Calculated properties

r2SCAN+SOC run on ordered inverse spinel dimagnesium titanate finished: calculated largest spacing between adjacent energy levels near the Fermi level = 3.948 eV, calculated ε(lowest unoccupied) − ε(highest occupied) = 3.948 eV
DD-r2SCANH run on cotunnite (plumbous chloride) in Pnma, Pb-site Tl (Tl_Pb), substitution level 1/8 finished: calculated largest spacing between adjacent energy levels near the Fermi level = 3.214 eV, calculated ε(lowest unoccupied) − ε(highest occupied) = 1.531 eV, total magnetic moment per cell = 1 μB, largest atomic spin magnetic moment = 0.373 μB [measured: undoped PbCl2 (orthorhombic, Pnma): band gap 4.88 eV (298 K)]
DD-RSH-CAM run on rhombohedral InKO2 in R-3m finished: calculated largest spacing between adjacent energy levels near the Fermi level = 5.229 eV, calculated ε(lowest unoccupied) − ε(highest occupied) = 5.229 eV
rVV10 run on Ga2TeS in Cm finished: calculated largest spacing between adjacent energy levels near the Fermi level = 0.731 eV, calculated ε(lowest unoccupied) − ε(highest occupied) = 0.731 eV
HSE06 run on rhombohedral Cl6CsInK2 in R3, Cl-site Se (Se_Cl) (site 1 of 2), substitution level 1/18 finished: calculated largest spacing between adjacent energy levels near the Fermi level = 1.974 eV, calculated ε(lowest unoccupied) − ε(highest occupied) = 1.770 eV, total magnetic moment per cell = 1 μB, largest atomic spin magnetic moment = 0.662 μB
HSE06 run on Ruddlesden-Popper Sr2TiO4 in I4/mmm, Te substituting for Ti, 1 in 5 finished: calculated largest spacing between adjacent energy levels near the Fermi level = 2.150 eV, calculated ε(lowest unoccupied) − ε(highest occupied) = 1.782 eV [measured: undoped Sr2TiO4 (I4/mmm): band gap 3.52 eV (powder, 295 K, diffuse reflectance)]
HSE06 run on chalcopyrite magnesium germanium diarsenide, Mg-site Pt (Pt_Mg), substitution level 1/8 (remark: doubtful) finished: calculated largest spacing between adjacent energy levels near the Fermi level = 0.421 eV
r2SCAN+D3(BJ) run on monoclinic ordered HfS1.2Se0.4Te0.4 in Cm, neutral S-site vacancy (V_S) (site 3 of 6), 30-atom host supercell finished: calculated largest spacing between adjacent energy levels near the Fermi level = 0.461 eV, calculated ε(lowest unoccupied) − ε(highest occupied) = 0.000 eV